formula; symmetry; case; method; remark; result; observed
CdZnSSe; Pmm2; Cu-for-Zn substitution, doped at 1 in 8, biaxially strained by +0.75% in the (100) plane (tetragonal {100}); optB88-vdW; -; "computed widest band gap in the vicinity of the Fermi level 0.741 eV; computed gap between the highest occupied and lowest unoccupied levels 0.000 eV"; Cd0.5Zn0.5S0.5Se0.5 (wurtzite, P63mc): band gap = 2.45 eV (film, 300 K, optical transmission)
GeSi3C3Sn; P3m1; Al-for-Si substitution (next to 1 C), 1-in-12 replacement; DFT-PBE; -; "a 3.374 Å; c 11.60 Å; average distance from the dopant atom to the nearest neighboring atom 1.914 Å; volumetric strain based on volume per atom 0.082 %"; -
Mg2Zn3S5; Cm; As substituting for S (site 1 of 5), 1 in 15; DFT-PBEsol; -; "total magnetic moment per cell 1 μ_B; maximum atom-resolved spin moment 0.257 μ_B"; -
Sc2In3AlN6; P3m1; Hg-for-In substitution (site 2 of 3), Hg doping level: 16.7%; DFT-PBEsol; -; "average nearest-neighbor distance at the 6-coordinate dopant site 2.819 Å; volumetric strain based on volume per atom 5.252 %"; -
CdS; -; (11-20) film, around 8 angstroms thick, outermost sulfur swapped out for selenium; DFT (LDA); -; valence band maximum below the vacuum level 6.17 eV; -
Ta2NbC3; I4/mmm; (001) surface, 20.0 Å film; DFT-PBEsol; -; work function 3.85 eV; -
GeSb2Te4(10-11) surface; R-3m; 3.7 Å thick; WC; -; electronic DOS in a window of about ±0.2 eV centered on the Fermi energy 0.494 states/eV per atom; -
GeSi3; P2/m; -; DFT-PBE; -; "a 6.781 Å; b-axis length 3.921 Å; c 6.786 Å; density ρ 3.062 g/cm^3; average nearest-neighbor distance 2.381 Å; interaxial angle β in the conventional cell 109.4 °"; -
Y2Sc3N5; C2/m; -; PET-MAD-S 1.6 (machine-learned potential); -; V/N 12.7 Å^3/atom; -
Al2TeSe; R3m; -; DFT-HSE06; -; computed smallest direct gap 2.153 eV; -
alpha-Sr2CrO4(001) surface; -; 12.7 Å thick; DFT-PBEsol; -; work function 2.63 eV; -
HfZrTiSiO8; I-4m2; -; MACE-MPA-0 (machine-learned potential); -; θD^el 522.5 K; -
Al3BN4; Cmc21; -; DFT-r2SCAN; -; "a 5.988 Å; b-axis length 10.35 Å; c 4.734 Å"; -
ordered Zr0.5Ti0.5N; P4/mmm; -; DFT-PBEsol; -; ΔEf -1.89 eV per atom; -
ScZr; P3m1; W substituting for Sc (site 2 of 5), 20% W; DFT-r2SCAN; -; "a 3.206 Å; c 25.26 Å; average nearest-neighbor distance at the 12-coordinate dopant site 3.098 Å; volumetric strain based on volume per atom -4.642 %"; -
Hf3Sb; P63/mmc; (0001) surface, 5.1 Å film; PBE+rVV10L; -; work function 4.09 eV; -
2H-TaS2; -; Se-for-S substitution, 1-in-16 replacement; optB88-vdW; doubtful; electronic DOS in a window of about ±0.4 eV centered on the Fermi energy 0.609 states/eV per atom; -
Ac; Fm-3m; -; r2SCAN+D3(BJ)-ATM; doubtful; average vF 4.066 10⁵ m/s; -
ordered Ga0.5Al0.5As(11-20) surface; P3m1; 12.0 Å thick; HSE06@PBE; -; electron affinity χ 3.73 eV; -
Ga5AlP6; P1; neutral P antisite on the Ga site (site 5 of 5), 24-atom supercell, elemental reference states; revPBE; doubtful: it includes the strain energy of another functional's geometry; ΔEf 2.60 eV; -
Zn4SSe2Te(11-20) surface; P3m1; 8.0 Å thick; DFT-PBEsol; -; computed smallest direct gap 1.992 eV; -
HInO2(100) surface; Pmn21; 9.9 Å thick; HSE06@PBE; -; valence band maximum below the vacuum level 7.84 eV; -
Na4MoWO8; F-43m; -; DFT-PBEsol; doubtful: it includes the strain energy of another functional's geometry; mixing enthalpy with respect to Fd-3m Na2MoO4 and Fd-3m Na2WO4 -0.060 meV per atom; -
NbWS2Se2; Pmm2; -; PBE+D3(BJ); -; "a 3.283 Å; b-axis length 12.29 Å; c 5.695 Å"; -
NaCl; -; (110) film, around 8 angstroms thick, outermost sodium swapped out for silver; HSE06@PBE; -; computed band gap 3.73 eV; -
Zn5S3Se2; R3m; (11-20) surface, 3.8 Å film; DFT (LDA); -; surface energy per unit area 0.47 J/m²; -
In3P2As(11-20) surface; P3m1; 4.2 Å thick; DFT-PBEsol; -; surface energy per unit area 0.52 J/m²; -
Co3Si; P63/mmc; -; PET-MAD-S 1.6 (machine-learned potential); -; V/N 10.1 Å^3/atom; -
3R-WS2; -; sheet, number of layers: 4; DFT (LDA); doubtful; electron affinity χ 4.19 eV; -
Hf2P3I3; Pm; sheet, thickness 1 layer; DFT-PBEsol; doubtful; work function 5.08 eV; -
SiO2; P1; -; HSE06@PBE; -; "computed widest band gap in the vicinity of the Fermi level 7.474 eV; computed gap between the highest occupied and lowest unoccupied levels 7.474 eV"; SiO2 (P3221): optical gap = 8.5 eV (the onset of absorption, not the exciton's peak, at 80 K, by optical absorption, on a single crystal)
Re3S4Cl; P-1; -; MACE-MPA-0+D3(BJ) (machine-learned potential); -; V/N 20.0 Å^3/atom; -